Computed values

Calculations on In2O5Sn (P63/mmc, hexagonal) with r²SCAN+rVV10 yield a calculated band gap of 1.52 eV.
Calculations on Hf2InO8Ta (I-42m, tetragonal) (start: r²SCAN) with GW (G0W0@r²SCAN) yield a calculated band gap of 4.93 eV.
With GW (G0W0@r²SCAN), we obtain for CsS4Ta (P21, monoclinic) a calculated band gap of 2.06 eV.
Calculations on Ge3In7 (C2/m, monoclinic) with r2SCAN yield a calculated band gap of 0.00 eV.
With r2SCAN, we obtain for Al2Mn2Th (I4/mmm, tetragonal) a calculated band gap of 0.00 eV.
With HSE06, we obtain for Fe3Li5O15Ti2Zr2 (C2/c, monoclinic) a calculated band gap of 3.15 eV.
With HSE06, we obtain for O4OsY (P21/c, monoclinic) a calculated band gap of 2.13 eV.
Calculations on MnV2O4 (I41/amd) with HSE06 yield a calculated band gap of 2.80 eV.
Calculations on Mg3N3Sc (I4132, cubic) with r2SCAN yield a calculated band gap of 0.78 eV.
Calculations on In2Se2Te (I41md, tetragonal) with HSE06 yield a calculated band gap of 2.20 eV.
Calculations on F3MoNaO3Rb2 (R3m, rhombohedral) (ISPIN = 1) with HSE06 yield a calculated band gap of 5.47 eV.
With r2SCAN, we obtain for AlB2Rh5Y2 (P4/mbm, tetragonal) a calculated band gap of 0.00 eV.
Calculations on Al3LaO6 (C2/c, monoclinic) with r²SCAN+rVV10 yield a calculated band gap of 5.15 eV.
Calculations on Fe2S8SiZn3 (P21, monoclinic) with HSE06 yield a calculated band gap of 2.41 eV.
With HSE06, we obtain for O4TiZr (P2/c, monoclinic) a calculated band gap of 4.38 eV. Experiment gives O4TiZr (alloy, Pbcn) a band gap of 3.65 eV (diffuse reflectance at room temperature).
Calculations on Br2Se2 (Aea2, orthorhombic) with HSE06 yield a calculated band gap of 2.52 eV.
Calculations on AlO6ScSrTi (P21/c, monoclinic) with HSE06 yield a calculated band gap of 5.92 eV.
Calculations on Sc5Sb3Te12 (C2/m) (no spin) with r²SCAN+rVV10 yield a calculated band gap of 0.22 eV.
Calculations on As4MgNi5 (Amm2, orthorhombic) with r²SCAN+rVV10 yield a calculated band gap of 0.00 eV.
Calculations on BaCuFeO3 (Ima2, orthorhombic) with r²SCAN+U yield a calculated band gap of 1.71 eV.
Calculations on IO6Si3 (R-3m, rhombohedral) with HSE06 yield a calculated band gap of 2.91 eV.
With HSE06, we obtain for BaMn2O4 (I41/a, tetragonal) a calculated band gap of 3.66 eV.
With r²SCAN+U, we obtain for AlCoO3 (P21/c, monoclinic) (ISPIN = 1) a calculated band gap of 2.70 eV.
With r²SCAN+rVV10, we obtain for In2Mg5S8 (P-3m1, trigonal) a calculated band gap of 1.83 eV.